W3MoS7Se (P3m1), -1% uniaxial strain along [1-100]; PBE+D3(BJ); mean transverse strain ε_trans: 0.173 %
cubic perovskite BaNbO3 (Pm-3m), applied [110]–[001] shear of +1.5%; MACE-MPA-0 (machine-learned potential); strain energy per atom: 0.572 meV atom⁻¹; σ_shear: 0.858 GPa
cubic barium zirconium titanium oxide Ba2ZrTiO6 (Fm-3m), uniaxially strained by -0.5% along [110]; AM05; atomic volume: 13.6 Å³ per atom
wurtzite InN; PW91 (remark: doubtful); elastic stiffness constant C44: 45.64 GPa; isotropic Poisson ratio (VRH): 0.309; Vickers hardness HV from an empirical formula: 7.577 GPa; vL (polycrystal): 5.295 km s⁻¹; speed of sound (shear waves, polycrystal): 2.781 km s⁻¹; θD from elastic constants: 363.8 K; vs experiment: Vickers hardness = 11.2 GPa, Debye temperature = 660 K (wurtzite, calorimetric, calorimetry); InN (P63mc): C44 = 55 GPa (film, grazing-incidence inelastic x-ray scattering)
orthorhombic Gd-Co-Sn compound Gd3Co6Sn5 (Immm); PBE+U; heat of formation: -0.32 eV/atom
orthorhombic TaSbO5 (Pmc2_1); DFT-PBEsol; electron effective mass m*: 0.48 m0
MgP2SnS6, nanosheet; HSE06@PBE; computed smallest direct gap: 3.159 eV
monoclinic NaSH (P2_1/m); PET-OMAD-S+D3(BJ) (machine-learned potential); energy relative to the Pbcm phase: -7.09 meV atom⁻¹
GeSi3C3Sn (P3m1); GFN1-xTB (tight binding); atomic volume: 14.3 Å³ per atom
tetragonal SbO2 (I4_1/amd); PBE+D3 (remark: doubtful: it includes the strain energy of another functional's geometry); energy relative to the C2/c phase: 203.2 meV atom⁻¹
Sr2TiRuO6 (P4/mmm), +3% biaxial strain in the (001) plane; PET-OMat-S (machine-learned potential); atomic volume: 12.8 Å³ per atom
orthorhombic ordered Hf0.5Ti0.5Ge (Pmma), (001)-plane biaxial strain: +1%; PET-OMAD-S (machine-learned potential); atomic volume: 17.1 Å³ per atom